Simulation summary

La4YAl3O12 (space group P-1)
functional: MACE-MPA-0 (machine-learned potential)
ΔEf: -3.4 eV/atom

BaSn2Te3(100) slab (space group C2/c), slab thickness = 14.0 Å
functional: DFT (r2SCAN)
surface energy σ: 0.2 J m⁻²

PbCd5S2Se4 (space group Cm), neutral selenium vacancy (site 2 of 4), 36-atom supercell, referenced to the pure elements
functional: hybrid DFT (HSE06)
energy of formation: 3.3 eV

CaAg4P2 (space group P4_2/mnm)
functional: PET-MAD-S 1.6 (machine-learned potential)
volume per atom: 19 Å³ per atom

Nb5Ga3(101) slab (space group I4/mcm), slab thickness = 4.5 Å
functional: DFT (r2SCAN)
electronic density of states near the Fermi level (within about 0.2 eV): 0.771 states/eV per atom

K2Ca2AsP (space group P4mm)
functional: MS0
remark: doubtful: it includes the strain energy of another functional's geometry
mixing energy relative to KCaAs and KCaP in the P4/nmm structure: 1.820 meV atom⁻¹

Mg11YCu (space group C2/m), neutral Cu-on-Mg antisite (next to 1 Cu, 12 Mg and 1 Y), 52-atom cell
functional: AM05
electronic density of states near the Fermi level (within about 0.4 eV): 0.504 states/eV per atom

Ba2AgO3 (space group Immm)
functional: MACE-MPA-0 (machine-learned potential)
bulk modulus: 73 GPa

ordered Hf0.25Zr0.75O2 (space group I-42m), neutral hafnium self-interstitial, simulation box of 24 atoms
functional: AK13
onset energy of strong light absorption (abs. coeff. 10/μm): 1.164 eV
reflectance (589 nm): 46.16 %
optical constant n at 589 nm: 1.985
imaginary part of the refractive index at 589 nm: 2.416
optical constant n at 193 nm: 2.848
imaginary part of the refractive index at 193 nm: 0.692

Hf3Pt2Se10 (space group C2/m)
functional: r2SCAN+D3(BJ)
conduction-band effective mass: 0.53 m₀

TlFeSe2(100) slab (space group C2/m), slab thickness = 15.4 Å
functional: hybrid DFT (HSE06)
remark: not the ground state; doubtful: it includes the strain energy of another functional's geometry
surface energy σ: 0.1 J m⁻²

CrB-type YGe(100) slab, slab thickness = 10.6 Å
functional: r2SCAN+rVV10
WF: 3.9 eV

BaEr2NiO5 (space group Immm)
functional: DFT-PBEsol
electronic density of states near the Fermi level (within about 0.2 eV): 0.944 states/eV per atom
spin polarization around the Fermi energy: -91.65 %
max. atomic spin moment ms: 2.756 μ_B
expt.: ordered moment = 7.9 μB (for Er, 4 K, neutron powder diffraction)

CaCdPb (space group P-62m)
functional: PET-OMat-S (machine-learned potential)
ΔEf: -0.4 eV/atom

TaPt2SSe5 (space group P3m1), neutral tantalum self-interstitial, 36-atom supercell, referenced to the pure elements
functional: PET-OMAD-S (machine-learned potential)
remark: doubtful: it includes the strain energy of another functional's geometry
energy of formation: 0.1 eV

ordered InP0.75Sb0.25, (11-20) slab, roughly 11 Å in thickness, a {110} face of the cubic parent, outermost antimony substituted with arsenic
functional: DFT (r2SCAN)
electron affinity: 4.0 eV